* inverse spinel NFO (Imma): PBE+U calculated direct band gap 1.81 eV
* Sn₂CsBS₆ (P1): hybrid DFT (HSE06) calculated direct band gap 3.06 eV
* ilmenite-type LN (R3̄): DFT (r2SCAN) calculated direct band gap 4.42 eV; vs measured: LiNbO3 (R3c): smallest direct gap = 4.12 eV (optical absorption)
* AlScTe₃ (R3m): hybrid DFT (HSE06) calculated direct band gap 1.54 eV